Computed values

According to DFT-r2SCAN, Nb (Fd-3m) has an a of 7.655 Å, a ρ of 8.253 g/cm³ and a mean nearest-neighbour distance of 2.862 Å. Experimentally, Nb (Im-3m) has a density of 8.57 g/cm³ (at STP).
According to TM, Cu2HfP2 (P-3m1) (biaxial ε∥ = -0.5%, (0001) plane) has an atomic volume of 15 Å³/atom.
According to DFT-PBEsol, MnFeCd (Pnma) (constrained to the MnFeGa lattice) (remark: doubtful) has a mean nearest-neighbour distance of 2.369 Å and a mean distance d_avg of the 12 nearest atoms from the Cd site of 2.675 Å.
According to DFT-PBEsol, RbLaO2 (R-3m) has a lowest Γ-point phonon frequency excluding acoustic modes (imaginary reported as negative) of 62.18 cm^-1, a mean clamped-ion dielectric constant of 3.839, a static refractive index n(0) averaged over directions of 1.959 and a birefringence (ne − no) of -0.164.
At the DFT (LDA) level, C18H12N2S2 (P-1) shows a computed minimum direct energy gap of 0.730 eV.
At the r2SCAN+D3(BJ) level, ZnSn3O4 (I4mm) shows a ρ of 6.029 g/cm³, a mean nearest-neighbour distance of 2.075 Å, an a of 5.367 Å, a c-axis length of 9.285 Å and a mean distance d_avg of the 4 nearest atoms from the Zn site of 1.997 Å.
According to DFT-PBEsol, CaZrTi2O7 (C2) has a ΔHf of -3.2 eV/atom. Experimentally, CaZrTi2O7 (zirconolite, C2/c) has a formation enthalpy of -3713.8 kJ/mol (298.15 K, oxide melt solution calorimetry).
According to DFT-PBEsol, Zr2CrMnCo2 (Cmcm) (+1.5% biaxial strain in the (100) plane) (remark: doubtful) has a maximum first-shell bond length around chromium of 2.466 Å and a strain component in the direction normal to (100) of -0.976 %.
According to DFT-PBEsol, yttrium borate (YBO3) (R-3c) has a lowest Γ-point phonon frequency excluding acoustic modes (imaginary reported as negative) of 104.0 cm^-1, a mean clamped-ion dielectric constant of 3.440, a strong optical absorption onset E_onset at 10 μm⁻¹ of 6.105 eV, a reflectivity at 589 nm of 9.755 %, a n(589 nm) of 1.908 and an Im(ñ) at 589 nm of 0.000.
At the BEEF-vdW level, silicon monotelluride (SiTe) (Cmc21) (P21 before optimization) shows a Voigt–Reuss–Hill shear modulus of 12.85 GPa, a Young's modulus (Voigt–Reuss–Hill average) of 31.03 GPa, an energy per atom referenced to the Cmc21 structure of -0.030 meV atom⁻¹ and a Poisson's ratio from the Hill-averaged bulk and shear moduli of 0.207.
According to HSE06+D3(BJ), HfV2SnS8 (P2/m) (remark: doubtful: the cell isn't fully relaxed) has a DOS within ~0.4 eV of EF of 0.110 states/eV per atom, an electron spin polarization in an energy window around EF of 43.71 % and a largest local magnetic moment (spin contribution) of 1.161 Bohr magnetons.
At the revM06 level, hexagonal strontium nickelate (at a pressure of 6 GPa) shows a computed minimum direct energy gap of 5.093 eV and a median energy of optical excitations of 7.832 eV.
At the DFT-PBEsol level, Cd3Sn2Se2Te3 (C2/m) shows a bulk modulus B0 of 51 GPa.
At the DFT-HSE06 level, BaAuSn (Pmmm) (remark: doubtful: it includes the strain energy of another functional's geometry) shows an energy per atom referenced to the P-6m2 structure of 43.52 meV atom⁻¹.
At the DFT-HSE06 level, zircon-type scandium vanadate (I41/amd) (uniaxially strained by -3.6% along [001]) shows an average Poisson strain of 1.171 %.
According to rigid-ion Morse (force field), TiSn2O6 (P-31m) (P-31m atomic arrangement with 33% mixed pairs) (remark: doubtful: a label or description may not fit the structure that was computed) has an energy measured from that of the P-31m ordering with an unlike-pair fraction of 67% of -62.91 meV atom⁻¹.
According to DFT-HSE06, GaB2As3 (P63mc) (ε_biax = +1% in the (0001) plane, all other strains zero) has a computed minimum direct energy gap of 0.856 eV.
At the DFT-HSE06 level, Ga6AlN2As5 (Cm) (-3.6% uniaxial strain along [010]) shows a computed energy gap of 0.6 eV.
According to PET-OMat-S (machine-learned potential), W4NbMo5 (P4/mmm) has a ΔHf of 0.0 eV/atom.
According to DFT-r2SCAN, HfZr2NbO8 (I4/mmm) has a ΔHf of -3.5 eV/atom.
According to DFT-r2SCAN, Ti3C2Si MAX phase (biaxial ε∥ = +2%, (10-10) plane) has a c-axis length of 18.04 Å, a ρ of 4.377 g/cm³, a mean nearest-neighbour distance of 2.208 Å, a minimum first-shell distance around Ti of 2.081 Å, a maximum first-shell bond length around titanium of 2.215 Å and a strain component in the direction normal to (10-10) of -0.943 %. Experiment gives unstrained Ti3C2Si (P63/mmc) a = 3.058, c = 17.623 Å (diffraction) and a density of 4.51 g/cm³.
According to mBEEF, Li3NiO2 (P42/mnm) has a total magnetic moment per atom of 0.2 μB/atom.
At the DFT-PBEsol level, CdGa2AsPO7 (R3) shows a ΔHf of -1.6 eV/atom.
At the DFT-r2SCAN level, Sr3MnO (Pm-3m) shows an atomic volume of 29 Å³/atom.